Ag₂CdHgAs₂S₆ (space group No. 1) by DFT-r2SCAN => cell volume per atom 22.6 Å3/atom
ordered Sn₀.₂Ge₀.₈ (space group No. 12), neutral point defect Hᵢ, supercell of 30 atoms, under germanium-rich conditions by DFT-PBEsol => defect formation enthalpy ΔH_f 1.27 eV
lanthanum bismuth oxide (La₂BiO₂) (space group No. 139), neutral point defect Va_La, 25-atom cell, μ_i = μ_i(pure element) by DFT-PBE => defect formation enthalpy ΔH_f 6.53 eV
Zr2CoNi3Si4 (space group C222) by DFT-PBEsol => magnetic moment 0.09 μB/atom
antifluorite Mg2Sn (space group Fm-3m), neutral Mg vacancy, 24-atom cell, Mg-rich by DFT-PBEsol => defect formation enthalpy ΔH_f 1.30 eV
HgZn7SeS7 (space group Pm) by SevenNet-l3i5 (machine-learned potential) => bulk modulus K 63 GPa
ordered Hf₀.₆Ti₀.₄N (space group No. 71) by DFT-PBEsol (remark: doubtful: it includes the strain energy of another functional's geometry) => formation energy -1.93 eV atom⁻¹
Sb₂Te₃ (space group No. 166), 2D form, number of layers: 3 by r²SCAN+rVV10 => electron affinity χ 4.31 eV
(11-20) Cs₂TiPCl surface (space group No. 187), 4.3 Å slab by DFT-HSE06 => maximum local spin moment 1.383 μB
(010) TiGeSi surface (space group No. 44), 8.7 Å slab by DFT-PBE => average distance from each atom to its closest neighbor 2.663 Å, geometric slab thickness excluding atomic radii 7.199 Å, minimum distance between any two atoms 2.617 Å
2H-SnS₂ (space group No. 164), 2D form, number of layers: 2 by PBE0@PBE => valence band maximum below the vacuum level 7.65 eV [lab value: SnS2 (P-3m1): ionisation energy 6.44 eV (single crystal, 300 K, slight surface contamination, possible band bending, XPS)]
Ge2TeSSe2, neutral Te-on-S antisite in a sheet, 36-atom cell by DFT-PBE => out-of-plane distance between the outermost atoms 3.644 Å, average nearest-neighbor outward relaxation at the defect site 0.111 Å, maximum displacement of a host atom from its unrelaxed position 0.138 Å
ordered MoP₀.₅As₁.₅ (space group No. 8), point defect Si_As (site 1 of 3), doped with 16.7% silicon by DFT-PBEsol => lattice parameter a 8.912 Å, b-axis length 3.224 Å, c lattice constant 7.581 Å, avg. dopant–NN distance (8 neighbors) 2.716 Å, atomic volume change ΔΩ/Ω_0 -1.196 %
portlandite (CaH₂O₂), 2D form, 1L by PBE+D3(BJ) => cleavage energy 0.49 J m-2
Pb2WO5 (space group C2/m), Sb substituting for Pb (5-fold site), 12.5% Sb by DFT-PBEsol (remark: doubtful) => lattice parameter a 14.09 Å
PdSeS (space group No. 14) by DFT-PBEsol => minimum distance between any two atoms 2.082 Å
(110) L10 NiCu surface, 14.2 Å slab by DFT-r2SCAN => work function φ 4.83 eV
GeAlAsSe (space group P4/mmm), (110) surface, 10.9 Å film by rVV10 => work function φ 4.38 eV
titanium oxide (TiO) (space group No. 187), (11-20) face, 5.6 Å slab by PBEsol+U (remark: doubtful: it includes the strain energy of another functional's geometry) => surface energy σ 2.33 J m-2
(11-20) ordered AlAs₀.₅Sb₀.₅ surface (space group No. 160), 8.4 Å slab by DFT-PBEsol => average distance from each atom to its closest neighbor 2.502 Å, geometric slab thickness excluding atomic radii 7.265 Å, minimum distance between any two atoms 2.440 Å
(110) SiSe₂ surface (space group No. 122), 8.0 Å slab by DFT-r2SCAN => electron affinity χ 4.31 eV
MnBi (space group P63/mmc) by DFT-PBE => formation energy 0.21 eV atom⁻¹ [lab value: formation enthalpy -19.7 kJ/mol]
(0001) α2-Ti₃Al surface, 11.5 Å slab by DFT (LDA) (remark: doubtful: it includes the strain energy of another functional's geometry) => surface energy σ 2.27 J m-2
quartz (SiO₂) (space group No. 154), (0001) face, 5.4 Å slab by rigid-ion Morse (force field) => surface energy σ 2.65 J m-2 [lab value: SiO2 (quartz, P3121): mean surface energy 0.78 J/m² (powder)]